## MoRu3Al2 in P4/mmm
SevenNet-l3i5 (machine-learned potential) results
lowest optical phonon at the zone centre (negative if imaginary): 52.47 cm⁻¹

## PtMoZr<sub>2</sub> in Fm-3m, cubic
LDA results
lowest optical phonon at the zone centre (negative if imaginary): 148.5 cm⁻¹

## Au<sub>5</sub>Pt in Cmmm, orthorhombic, under biaxial strain of -3.6% in the (100) plane
HSE06 results
lowest optical phonon at the zone centre (negative if imaginary): 63.62 cm⁻¹

## Al<sub>2</sub>In<sub>3</sub>Zr<sub>3</sub> in P-62m, hexagonal
PBEsol results
lowest optical phonon at the zone centre (negative if imaginary): 77.28 cm⁻¹

## SnTi<sub>2</sub> in P6<sub>3</sub>/mmc, hexagonal, under an applied pressure of 12 GPa
PET-MAD-S 1.6 (machine-learned potential) results
lowest optical phonon at the zone centre (negative if imaginary): 92.48 cm⁻¹

## ordered Cd<sub>0.25</sub>Zn<sub>0.75</sub>Te in R3m, rhombohedral, +4.5% axial strain in the [11-20] direction
r2SCAN results
lowest optical phonon at the zone centre (negative if imaginary): 28.18 cm⁻¹

## ordered Ba<sub>0.8</sub>Ca<sub>0.2</sub>Se in R-3m, rhombohedral
MACE-MPA-0 (machine-learned potential) results
lowest optical phonon at the zone centre (negative if imaginary): 38.96 cm⁻¹

## Sn<sub>2</sub>S<sub>5</sub> in C2/m, monoclinic
PET-MAD-S 1.6 (machine-learned potential) results
lowest optical phonon at the zone centre (negative if imaginary): -321.8 cm⁻¹

## Pb<sub>2</sub>Cr in P6<sub>4</sub>22, hexagonal
PET-OMat-S (machine-learned potential) results
lowest optical phonon at the zone centre (negative if imaginary): -32.33 cm⁻¹

## ordered Ba0.5Sr0.5LuSe3 in Cm
r2SCAN results
lowest optical phonon at the zone centre (negative if imaginary): 50.58 cm⁻¹
mean electronic relative permittivity: 5.882
long-wavelength refractive index (mean over directions): 2.425

## BiInCdMg in Pmmm, orthorhombic, uniaxial [001] strain of -2.4%, laterally clamped
r2SCAN results
lowest optical phonon at the zone centre (negative if imaginary): -33.20 cm⁻¹

## Ta2Pb in I4/mmm
LDA results
lowest optical phonon at the zone centre (negative if imaginary): 120.1 cm⁻¹

## MgGeP2 in I-42d, +2.4% uniaxial strain along [001], other dimensions held
PBEsol results
lowest optical phonon at the zone centre (negative if imaginary): 102.6 cm⁻¹
mean electronic relative permittivity: 9.885
long-wavelength refractive index (mean over directions): 3.144

## β-trisilicon tetranitride
r2SCAN results
lowest optical phonon at the zone centre (negative if imaginary): 185.2 cm⁻¹
mean lattice thermal conductivity at 300 K: 199.6 W/(m K)
lattice thermal conductivity across the c axis at 300 K: 136.2 W/(m K)
lattice thermal conductivity along the c axis at 300 K: 326.4 W/(m K)
mean lattice thermal conductivity at 300 K with a single isotope of each element: 210.2 W/(m K)
experiment: thermal conductivity 0.3 W/(cm K) (β, ceramic, 298 K, hot-pressed), thermal conductivity 69 W/(m K) (in the basal plane, 300 K), thermal conductivity 180 W/(m K) (along c, 300 K)

## V<sub>2</sub>C (vanadium hemicarbide) in R-3m, rhombohedral
PBEsol results
lowest optical phonon at the zone centre (negative if imaginary): 252.5 cm⁻¹

## In<sub>2</sub>Hg<sub>2</sub>Cu<sub>2</sub>TeS<sub>5</sub> in P1, triclinic
PET-OMAD-S (machine-learned potential) results
lowest optical phonon at the zone centre (negative if imaginary): 27.79 cm⁻¹

## stannite ZnAg<sub>2</sub>SiSe<sub>4</sub>
r2SCAN results
lowest optical phonon at the zone centre (negative if imaginary): 38.72 cm⁻¹

## GaNiTa in F-43m, cubic, (001) in-plane biaxial strain of +2%, no out-of-plane cell relaxation
HSE06 results
lowest optical phonon at the zone centre (negative if imaginary): 186.2 cm⁻¹

## FeLaBa<sub>2</sub>O<sub>6</sub> in Fm-3m, cubic, constrained to the Ba<sub>2</sub>ScFeO<sub>6</sub> lattice
SevenNet-0 (machine-learned potential) results
lowest optical phonon at the zone centre (negative if imaginary): -33.68 cm⁻¹

## PtV<sub>2</sub>C in R3m, rhombohedral
r2SCAN results
lowest optical phonon at the zone centre (negative if imaginary): 115.5 cm⁻¹

## RbC in P-62m, on the lattice of CsC
PBEsol results
lowest optical phonon at the zone centre (negative if imaginary): 29.31 cm⁻¹
mean electronic relative permittivity: 2.710
long-wavelength refractive index (mean over directions): 1.646
birefringence (extraordinary less ordinary index): 0.087

## In2AlAs2Bi in Imm2
r2SCAN results
remark: metallic, and in good metals electrons carry most of the heat; the lattice part leaves out scattering by electrons, so may be too high
lowest optical phonon at the zone centre (negative if imaginary): 36.35 cm⁻¹
mean lattice thermal conductivity at 300 K: 9.759 W/(m K)
mean lattice thermal conductivity at 300 K with a single isotope of each element: 9.767 W/(m K)

## Mg<sub>3</sub>Sb<sub>2</sub>O<sub>8</sub> in R-3m, rhombohedral
PET-OMAD-S+D3(BJ) (machine-learned potential) results
lowest optical phonon at the zone centre (negative if imaginary): 162.5 cm⁻¹

## In<sub>2</sub>Au in Fm-3m, cubic, uniaxial [111] strain of +1.6%, laterally clamped
HISS results
lowest optical phonon at the zone centre (negative if imaginary): 110.2 cm⁻¹

## Cd<sub>2</sub>Cs<sub>2</sub>BrCl<sub>5</sub> in Cm, monoclinic
PET-MAD-S 1.6 (machine-learned potential) results
lowest optical phonon at the zone centre (negative if imaginary): 38.15 cm⁻¹

## Na2Al2OSe3 in C2
HSE06 results
lowest optical phonon at the zone centre (negative if imaginary): 61.59 cm⁻¹

## calcium metagermanate perovskite in Pnma, orthorhombic, (100) in-plane biaxial strain of -2.25%, no out-of-plane cell relaxation
r2SCAN results
lowest optical phonon at the zone centre (negative if imaginary): 158.8 cm⁻¹
mean electronic relative permittivity: 3.951
long-wavelength refractive index (mean over directions): 1.988

## BaSrSb in P4/nmm
r2SCAN results
lowest optical phonon at the zone centre (negative if imaginary): -31.92 cm⁻¹

## Ca2RhCuGa in Imm2, at 1.5 GPa
HSE06 results
lowest optical phonon at the zone centre (negative if imaginary): 105.5 cm⁻¹

## TiIn3 in I4/mmm
PET-OMAD-S (machine-learned potential) results
lowest optical phonon at the zone centre (negative if imaginary): 83.37 cm⁻¹

## Al<sub>2</sub>Ni<sub>4</sub>ZrSc in P-6m2, hexagonal
PBEsol results
lowest optical phonon at the zone centre (negative if imaginary): 115.5 cm⁻¹
resistivity from phonons at 300 K (in the basal plane): 25.32 μΩ cm
resistivity from phonons at 300 K (along c): 36.40 μΩ cm
electron-phonon coupling constant λ: 0.455
electrons' mean free path at 300 K: 4.134 nm

## PtNO2F6 in Cmmm
HSE06+D3(BJ) results
remark: doubtful: it relaxed to a cell whose proportions differ from the given one's by over 8%
lowest optical phonon at the zone centre (negative if imaginary): -553.4 cm⁻¹